Calculations on C5Nb3W2 (No. 187) (lattice parameters set to W2Mo3C5 values) with WC yield a calculated band gap of 0.00 eV. With LAK, we obtain for Cu3S4Sb (No. 215) (remark: doubtful: it includes the strain energy of another functional's geometry) a formation energy of -0.39 eV/atom. In the lab, Cu3S4Sb (I-42m) shows a formation enthalpy of -248 kJ/mol (powder, 298 K, EMF). Calculations on GaHfPt2 (No. 194) ((11-20) biaxial strain, ε_∥ = +1.5%, ε_⊥ = 0) with GGA-PBEsol yield a lowest optical phonon at the zone centre (negative if imaginary) of 58.59 cm⁻¹. Calculations on niobium monosulfide (No. 187) with r²SCAN-L yield a volume of 15.7 Å³/atom. In experiments on it, the volume is 15.55 Å³/atom (diffraction). Calculations on hexagonal close-packed lithium metal with GGA-PBEsol yield a density of states within about 0.4 eV of the Fermi level of 0.469 states/eV per atom and a highest zone-centre vibration of the computed cell of 328.9 cm⁻¹. With r²SCAN, we obtain for Na3P (P6/mmm) a lattice constant a of 5.062 Å, a lattice constant c of 5.480 Å, a density of 1.365 g/cm³ and a mean distance to the nearest neighbour of 2.831 Å. In the lab, Na3P (Na3As type, P63/mmc) shows a density of 1.74 g/cm³ (298 K). Calculations on Cs4Ba3SrBi4 (I-42m) with PET-OMAD-S (machine-learned potential) yield a volume of 52.2 Å³/atom. With GGA-PBEsol, we obtain for CGe7Sn4 (No. 156) (remark: without LO-TO splitting) a highest zone-center phonon frequency of 568 cm-1. With r²SCAN, we obtain for Au2Mn (No. 139) (lattice parameters set to TiAu2 values) a calculated band gap of 0.00 eV. With HSE, we obtain for SrPtSn (P4/nmm) a formation energy of -0.80 eV/atom. With BEEF-vdW, we obtain for Cu2Mo (No. 191) a volume of 13.4 Å³/atom. Calculations on HfIr2Sc2 (No. 164) (+0.75% [11-20] uniaxial strain) with HSE yield a volume of 19.7 Å³/atom. Calculations on CdHg4Se2Te3 (No. 160) with r²SCAN yield a lowest optical phonon at the zone centre (negative if imaginary) of 15.43 cm⁻¹. With MS2, we obtain for LiPtSnY (No. 216) a mean electron effective mass of 1.07 m_e. With rev-vdW-DF2, we obtain for La2Rh4CuNiB2 (I4/mmm) (remark: doubtful: it includes the strain energy of another functional's geometry) a formation energy of -0.53 eV/atom. With r²SCAN, we obtain for scandium oxysulfide (No. 164) (-1.5% [0001] uniaxial strain) an energy relative to the unstrained cell of 2.025 meV/atom and a uniaxial stress, positive in tension of -2.999 GPa.